Calculated properties

Calculations on a Na3As-type AsRb3(0001) slab (film thickness 16.3 Å) with WC yield an ionization potential of 0.81 eV.
With GGA-PBEsol, we obtain for the (010) surface of AlBNP [Cm] (6.1 Å film) an ionization potential of 4.99 eV.
With HSE, we obtain for a 2D slab of GaInSe2 [P-3m1, no. 164] (3-layer-thick film) (remark: doubtful) an ionization potential of 5.95 eV.
In the lab, the (110) surface of GaP (F-43m) shows an ionisation energy of 6.01 eV ((110) face). With PBE0@PBE, we obtain for the (110) surface of zinc-blende GaP [F-43m] (5.8 Å film) an ionization potential of 6.19 eV.
Calculations on a 2D slab of Br2CdCl2Mg [Cm, no. 8] (1L) with HSE yield an ionization potential of 8.12 eV.
With HSE06@PBE, we obtain for a Pb2SSe(100) slab [P4/nmm, no. 129] (film thickness 4.3 Å) an ionization potential of 5.26 eV.
With GGA-PBEsol, we obtain for an AlBN2(100) slab [Pmn2_1, no. 31] (film thickness 12.7 Å) an ionization potential of 5.06 eV.
With TPSS, we obtain for an Al5As4GaP2(010) slab [Cm, no. 8] (film thickness 18.0 Å) an ionization potential of 5.35 eV.